First-principles data

- InScS2 (P63/mmc), (0001) biaxial strain, ε = -4.5%: DFT (r2SCAN) average volume per atom 21.0 Å³ per atom
- spinel MgIn2O4 (Fd-3m): PET-MAD-S 1.6 (machine-learned potential) average volume per atom 12.7 Å³ per atom
- AlIn2BN4 (Amm2): DFT-LDA average volume per atom 11.2 Å³ per atom
- PtLaSbO6 (P312), (0001) biaxial strain, ε = +1.6%: DFT-LDA average volume per atom 13.5 Å³ per atom
- Au2GaAlSe4 (I-42m): r²SCAN+D3(BJ) average volume per atom 24.2 Å³ per atom
- Cu2Ni (I4/mmm): DFT (r2SCAN) average volume per atom 11.0 Å³ per atom
- Nb4Zr (C2/m): HSEsol average volume per atom 18.3 Å³ per atom
- RuV5 (Cmmm), (100) biaxial strain, ε = +1.5%: PET-OMAD-S (machine-learned potential) average volume per atom 13.1 Å³ per atom
- AlK3P2 (Ibam): r²SCAN+D4 average volume per atom 28.6 Å³ per atom [experiment: AlK3P2 (P-1): volume = 29.67 Å³/atom (diffraction)]
- AlFe6Ge (P4/mmm): MACE-MPA-0 (machine-learned potential) average volume per atom 12.0 Å³ per atom
- PdMoTiHf (P4mm): vdW-DF3-opt2 average volume per atom 16.6 Å³ per atom
- AuMgRbSe2 (P2/c): r²SCAN+D3(BJ)+SOC average volume per atom 27.5 Å³ per atom
- VTiGe (I4/mmm): AM05 average volume per atom 14.6 Å³ per atom
- AlNa3P2 (Ibam): DFT (PBEsol) average volume per atom 22.2 Å³ per atom [experiment: volume = 22.63 Å³/atom (diffraction)]
- PdAg3 (I4/mmm): r²SCAN+rVV10 average volume per atom 16.3 Å³ per atom
- Al4GaAs3N2 (R3m): DFT-LDA average volume per atom 17.2 Å³ per atom
- SnGaMg4 (P4/mmm): DFT (r2SCAN) average volume per atom 24.1 Å³ per atom
- MgGeN2 (I-42d): DFT (PBEsol) average volume per atom 11.8 Å³ per atom
- WSi (P4/nmm), +1% uniaxial deformation along [100]: hybrid DFT (HSE06) average volume per atom 14.0 Å³ per atom
- PtNb3Hf2 (R-3m): hybrid DFT (HSE06) average volume per atom 18.9 Å³ per atom
- In3NAs2 (P3m1): DFT (r2SCAN) average volume per atom 23.9 Å³ per atom
- Al3In3P2Sb4 (P3m1): DFT (PBEsol) average volume per atom 28.7 Å³ per atom
- ZnAgAu2 (P4/mmm): HISS average volume per atom 16.6 Å³ per atom
- In7Sn2 (P-31m): DFT (PBEsol) average volume per atom 25.8 Å³ per atom